DFT results

Cr substituting for Sn (Cr_Sn) in strontium orthostannate (P42/ncm) (1 in 4) was studied in HSE06 hybrid DFT (remark: doubtful: it includes the strain energy of another functional's geometry), where its substitutional energy equals -0.54 eV.

Si8 Ti5 Zr3 (Pm) was studied in PET-OMat-S (machine-learned potential), where its incompressibility equals 141 GPa.

Mg substituting for Si (Mg_Si) in tetragonal silicon disulfide (1 in 8) was studied in r2SCAN meta-GGA, where its lattice parameter a equals 5.420 Å, its lattice parameter c equals 9.196 Å, its average distance from the dopant site to its 4 nearest neighbors equals 2.422 Å and its relative change in volume per atom equals 1.051 %.

N substituting for P (N_P) (site 1 of 3) in As2 Ga7 P3 Sb2 (Cm) (1 in 9) was studied in HSE12, where its calculated largest spacing between adjacent energy levels near the Fermi level equals 0.259 eV and its calculated HOMO-LUMO gap equals 0.259 eV.

Within DFT-LDA, a (010) film of Ru2PtGa3 (about 13 Å thick ({110} on the underlying cubic axes), with Ir for the outermost Ru) is found to have an E_vac − EF of 5.17 eV.

the (110) Cr1 Nb1 surface (Pm-3m) (10.8 Å film) was studied in r2SCAN meta-GGA, where its E_vac − EF equals 4.57 eV.

the (110) Fr4 Hf1 Te4 surface (I-42m) (10.9 Å film) was studied in PET-MAD-S 1.6+D3(BJ) (machine-learned potential), where its γ_surf equals 0.25 J m-2.

Pd2 Te3 (R-3m) was studied in PET-OMat-S (machine-learned potential), where its volume per atom equals 24.5 Å³ per atom.

Within PET-OMat-S (machine-learned potential), Co5 Cu1 Ni1 (R3m) is found to have an incompressibility of 177 GPa.

Al2 O5 Si1 (Cmcm) was studied in HSE06 hybrid DFT, where its calculated bandgap energy equals 7.71 eV. Experiment gives Al2 O5 Si1 (Pnma) a band gap of 9.1 eV (single crystal, XPS valence edge plus core-level electron energy loss onset).

B substituting for C in Ti2RhC (R-3m) (1 in 7) was studied in r2SCAN meta-GGA, where its substitutional energy equals 1.46 eV.

Neutral antisite Sb on the In sublattice (Sb_In) (site 5 of 5) in As3 Ga2 In5 Sb4 (Cm) (42-atom cell) was studied in r2SCAN+D3(BJ)-ATM, where its calculated HOMO-LUMO gap equals 0.000 eV.